Computed values

compound & space group & experimental value & functional & mean atomic volume [Å³/atom] \\
\hline
beta-cadmium tellurite & - & volume 14.95 Å³/atom (293 K, diffraction) & AM05 & 15.0 \\
strontianite (SrCO3) & Pnma & volume 12.84 Å³/atom (diffraction) & DFT (LDA) & 12.1 \\
nickel tungstate & No. 13 & volume 10.65 Å³/atom (diffraction) & DFT-PBEsol & 10.4 \\
tetragonal BTO & - & volume 12.86 Å³/atom (diffraction) & DFT-PBE & 13.3 \\
3R-zirconium dichloride & - & volume 21.33 Å³/atom (diffraction) & vdW-DF-cx & 21.3 \\
K2EuGeSe5 & P21/c & volume 29.22 Å³/atom (167 K, diffraction) & DFT-r2SCAN & 29.2 \\
thallium tetrathiophosphate & No. 62 & volume 26.53 Å³/atom (diffraction) & DFT-r2SCAN & 27.7 \\
potassium periodate & No. 88 & volume 17.49 Å³/atom (diffraction) & DFT (LDA) & 15.6 \\
rock-salt RbBr & Fm-3m & volume 40.65 Å³/atom (diffraction) & BLYP & 45.7 \\
CdCl2-type manganese chloride & - & - & PBE+U & 27.7 \\
europium diselenide & No. 140 & - & DFT-r2SCAN & 25.9 \\
Gd2O3 & Ia-3 & volume 15.70 Å³/atom (diffraction) & r²SCANh & 15.7 \\
cubic Laves phase LuIr$_2$ & - & volume 17.18 Å³/atom (diffraction) & r²SCAN+rVV10 & 17.1 \\
α-manganese arsenide & No. 194 & MnAs (Pnma): volume 16.73 Å³/atom (diffraction) & DFT (LDA) & 13.7 \\
wurtzite aluminum nitride & No. 186 & volume 10.43 Å³/atom (diffraction) & OFR2 & 10.5 \\
KIn(TeO3)2 & Pnma & volume 16.01 Å³/atom (298 K, diffraction) & r²SCAN+D4 & 15.9 \\